r2SCAN meta-GGA run on Nd₃TaO₇ in #20 finished: formation energy = -3.6 eV/atom
r2SCAN meta-GGA run on PON (phosphoryl nitride) in #9 finished: formation energy = -1.2 eV/atom; vs experiment: PON (alloy, I-42d): formation enthalpy -371.7 kJ/mol (298 K, high-temperature solution calorimetry in sodium molybdate melt)